Computed values

ferruccite (NaBF4) (Cmcm), +3.6% shear strain between [010] and [001] / DFT (PBEsol) / calculated direct gap Eg,dir 8.169 eV
ordered MoS₁.₇₅Se₀.₂₅ (Pm), +1.5% uniaxial strain along [010] / HSE06@PBE / calculated direct gap Eg,dir 1.832 eV
Zr₃Si₃N₈ (P6̄) / WC / calculated direct gap Eg,dir 2.038 eV
orthorhombic perovskite potassium niobate / GW (G0W0@PBE) / calculated direct gap Eg,dir 4.066 eV
B1 barium selenide / PBE0@PBE / calculated direct gap Eg,dir 3.672 eV; vs measured: smallest direct gap 3.66 eV (NaCl structure, 2 K, at X)
In₄PAsSb₂ (I4̄) / revPBE (remark: doubtful: the gap is so narrow that the bands may be crossed or inverted) / calculated direct gap Eg,dir 0.091 eV
zincite (zinc oxide), -1.6% biaxial strain in the (0001) plane / DFT (PBE) / calculated direct gap Eg,dir 0.775 eV; vs measured: unstrained ZnO (wurtzite, P63mc): band gap 3.44 eV (direct, low temperature)
W2S3Se, sheet, +3% uniaxial strain along a shortest lattice vector / DFT (PBE) / calculated direct gap Eg,dir 1.773 eV
NaAsF₄ (R3̄m) / HSE06@PBE / calculated direct gap Eg,dir 5.431 eV
YSc2Ga3N6 (C2), +0.5% biaxial strain in the (010) plane / DFT (PBEsol) / calculated direct gap Eg,dir 1.721 eV
ordered Ga₀.₅Al₀.₅As (P3m1), at 0.5 GPa / PBE0@PBE / calculated direct gap Eg,dir 2.248 eV
Rb₂GeS₃ (C2/m), +1% biaxial strain in the (100) plane / DFT (PBE) / calculated direct gap Eg,dir 2.282 eV
AgI (Fm-3m) / GW (G0W0@PBE) / calculated direct gap Eg,dir 3.265 eV; vs measured: AgI (wurtzite, P63mc): band gap 2.8 eV (300 K)
ZrO2 (Pca21) / r2SCAN+rVV10 / calculated direct gap Eg,dir 4.482 eV; vs measured: ZrO2 (monoclinic, P21/c): smallest direct gap 5.3 eV (electron energy loss spectroscopy)
2H-gallium phosphide, -1.5% biaxial strain in the (0001) plane / DFT (PBE) / calculated direct gap Eg,dir 1.538 eV; vs measured: GaP (P63mc): band gap 2.19 eV (nanostructure, film, 10 K, photoluminescence excitation)
GeBi3SbTe7 (P3m1), at 2 GPa / GLLB-SC / calculated direct gap Eg,dir 0.550 eV
CsBa₂PI₂ (P6̄m2), +3.38% shear strain between [0001] and [11-20] / B3LYP / calculated direct gap Eg,dir 2.394 eV
HfSSe, two-dimensional (2D) nanosheet / r2SCAN meta-GGA / calculated direct gap Eg,dir 1.287 eV
Ga5AlP6 (Cm) / SCAN / calculated direct gap Eg,dir 1.843 eV
TaSbO₅ (I4mm), at 1.5 GPa / HSE06@PBE / calculated direct gap Eg,dir 3.823 eV
chalcopyrite lithium indium diselenide / PBE0+D3(BJ) / calculated direct gap Eg,dir 3.101 eV; vs measured: LiInSe2 (Pna21): band gap 2.85 eV
In4Se3S (P3m1) / PBEsol+D3 / calculated direct gap Eg,dir 0.276 eV
Sn₂GeSi₃N₈ (Pm), +1% biaxial strain in the (001) plane, other dimensions held / HSE06@PBE / calculated direct gap Eg,dir 3.323 eV
In₂GaAlO₆ (Cm), +1.6% uniaxial strain along [010] / HSE06@PBE / calculated direct gap Eg,dir 3.212 eV
matlockite-type BaFCl (P4/nmm), +1% uniaxial strain along [110], other dimensions held / r2SCAN meta-GGA / calculated direct gap Eg,dir 6.007 eV
alpha-cadmium indium selenide, -3.6% uniaxial strain along [100], other dimensions held / PBE0 / calculated direct gap Eg,dir 2.534 eV; vs measured: unstrained CdIn2Se4 (pseudocubic, P-42m): smallest direct gap 1.72 eV (300 K, optical)
copper(I) vanadate (I4̄2m), at 6 GPa / DFT (PBE) / calculated direct gap Eg,dir 0.314 eV; vs measured: Cu3VO4 (I-42m): optical gap 1.17 eV (roughly, at an unstated temperature, by diffuse reflectance, on a powder)
K₃ZnH₅ (I4/mcm), -1.5% biaxial strain in the (001) plane / HSE06@PBE / calculated direct gap Eg,dir 4.858 eV
Hf₂ZrS₆ (P3̄m1), +1.5% uniaxial strain along [1-100] / r2SCAN+D3(BJ) / calculated direct gap Eg,dir 1.714 eV
M-type lutetium tantalate (C2/c) / DFT-LDA / calculated direct gap Eg,dir 4.075 eV
rhombohedral Al4C3 (R-3m) / HSEsol / calculated direct gap Eg,dir 2.888 eV
ordered AlP₀.₅As₀.₅ (R3m) / revPBE / calculated direct gap Eg,dir 2.194 eV